Simulation summary

## WGeSi (No. 63), (100) face, film thickness 4.6 Å
LDA results
remark: doubtful
density of electronic states g(E) within roughly 0.2 eV on either side of the Fermi level: 0.876 states/eV per atom

## TaMn (No. 65), (100) face, film thickness 8.0 Å
PBE results
density of electronic states g(E) within roughly 0.2 eV on either side of the Fermi level: 0.761 states/eV per atom
spin polarization ratio near the Fermi energy: -0.59 %
largest on-site spin moment: 3.429 Bohr magnetons

## VCl3, sheet
PBEsol results
mean distance to the closest neighbouring atom: 2.349 Å
thickness between the outermost atoms: 2.694 Å
unit-cell parameter a: 6.101 Å
mean interatomic distance between vanadium and its 6 nearest neighbouring atoms: 2.349 Å

## wurtzite gallium nitride (No. 186), (10-10) face, film thickness 5.6 Å
PBE+D3 results
E_vac − E_VBM: 5.6 eV
observed: GaN (P63mc): ionisation energy = 7.5 eV (p-type; sum of electron affinity and band gap)

## In2Ga3AsN4 (P1), Be substituting for Ga (site 1 of 3), 1 in 9
PET-OMat-S (machine-learned potential) results
ΔE_sub: 0.2 eV

## Ti3Co3Si2Ge (No. 174)
PBE results
density of electronic states g(E) within roughly 0.4 eV on either side of the Fermi level: 0.769 states/eV per atom
spin polarization ratio near the Fermi energy: 2.75 %
largest on-site spin moment: 0.135 Bohr magnetons

## ordered Mg0.75Zn0.25O (No. 166), (11-20) face, film thickness 6.0 Å
PBE results
E_vac − E_VBM: 4.8 eV

## ordered Sn0.25Ge0.25Si0.5O2 (No. 5)
r²SCAN results
hole eff. mass (directional harmonic avg.): 3.401 m₀
GeSiO4–SnSiO4 mixing energy (C2221 endmembers as reference): 0.841 meV atom⁻¹

## hexagonal close-packed lithium metal, (0001) face, film thickness 5.1 Å
LDA results
remark: doubtful: it includes the strain energy of another functional's geometry
surface energy per unit area: 0.5 J m-2

## ordered Ge0.25Si0.75O2 (No. 65), neutral antisite germanium on the silicon sublattice (site 1 of 2), 48-atom supercell, elemental reference states
r²SCAN results
defect formation energy: 3.3 eV

## tetragonal scheelite BiVO4 (I41/a), (001) surface, 8.7 Å film
PBEsol results
E_vac − E_VBM: 7.2 eV

## In2Ga4AsSb5 (No. 6)
r2SCAN+SOC results
remark: doubtful
density of electronic states g(E) within roughly 0.4 eV on either side of the Fermi level: 0.043 states/eV per atom

## h-BN-type magnesium oxide, (11-20) face, film thickness 3.5 Å
HSE06@PBE results
calculated energy gap: 4.5 eV
observed: bulk MgO (NaCl type, Fm-3m): band gap = 8.0 eV

## Li2GeWO6 (R-3), (11-20) surface, 10.1 Å film
PBE results
E_vac − E_VBM: 6.6 eV

## ordered Hf0.5Ti0.5S2 (No. 7), neutral antisite hafnium on the titanium sublattice, 24-atom supercell, elemental reference states
PBE results
defect formation energy: -1.0 eV

## AuAg3Cu8Sn4 (No. 8), neutral antisite gold on the silver sublattice (next to 2 Ag, 1 Au, 5 Cu and 4 Sn), cell size N_atoms = 32
r²SCAN results
density of electronic states g(E) within roughly 0.4 eV on either side of the Fermi level: 0.275 states/eV per atom

## ordered Ta0.5Nb0.5N (No. 25)
PBEsol results
formation enthalpy: -1.4 eV per atom

## Pb3SSeTe (No. 156), (11-20) face, film thickness 8.6 Å
r²SCAN results
remark: doubtful: it includes the strain energy of another functional's geometry
surface energy per unit area: 0.3 J m-2

## PbSiC2 (No. 160), (11-20) face, film thickness 10.2 Å
PBEsol results
mean distance to the closest neighbouring atom: 1.954 Å
film thickness (nucleus to nucleus): 9.917 Å
minimum atomic pair distance r_min: 1.796 Å

## AlGaNP (No. 31)
PBEsol results
maximum phonon frequency at Γ (simulation cell): 649.7 cm⁻¹
Ga2NP–Al2NP mixing energy (Pmn21 endmembers as reference): 70.30 meV atom⁻¹

## spinel sodium tungstate
PBE results
D_calc: 4.952 g/cm^3
mean distance to the closest neighbouring atom: 1.978 Å
unit-cell parameter a: 9.237 Å
mean interatomic distance between tungsten and its 4 nearest neighbouring atoms: 1.796 Å
observed: a = 9.122 Å (cubic spinel, ceramic, 300 K, powder XRD)

## 3R-LaCuO2
PET-OMat-S (machine-learned potential) results
volume per atom: 18 Å^3/atom
observed: volume = 18.10 Å³/atom (diffraction)

## B20 PtAl, (110) face, film thickness 10.4 Å
MS2 results
density of electronic states g(E) within roughly 0.2 eV on either side of the Fermi level: 0.362 states/eV per atom

## ordered ZrGe0.5Si0.5O4 (No. 6)
PBEsol results
mean interatomic distance between zirconium and its 6 nearest neighbouring atoms: 2.071 Å

## half-Heusler YAuSn (No. 216)
HSE06 results
calculated Eg^dir: 1.455 eV

## HfZr2N3 (No. 139), (001) face, film thickness 13.7 Å
PBE results
mean distance to the closest neighbouring atom: 2.239 Å
film thickness (nucleus to nucleus): 11.52 Å
minimum atomic pair distance r_min: 2.150 Å

## ordered In0.5Ga0.25Al0.25P (No. 8), (010) face, film thickness 6.0 Å
HSE06@PBE results
E_vac − E_VBM: 6.0 eV

## YSc2InAlN5 (Imm2), (010) surface, 9.2 Å film
r²SCAN results
electron affinity (EA): 2.6 eV

## ordered Hf0.8Zr0.2S2 (No. 12), two-dimensional (2D) nanosheet, number of layers: 2
PBE+D3(BJ) results
calculated Eg^dir: 1.114 eV

## Ti2CuAl (No. 47), neutral antisite copper on the aluminum sublattice, 32-atom supercell, elemental reference states
WC results
remark: doubtful: it includes the strain energy of another functional's geometry
defect formation energy: 0.8 eV

## ordered MoS0.5SeTe0.5 (No. 156)
rev-vdW-DF2 results
unit-cell parameter a: 3.323 Å
length of lattice vector c: 13.12 Å

## Pt6TaGeSi (No. 174)
PET-OMAD-S (machine-learned potential) results
bulk modulus B0: 213 GPa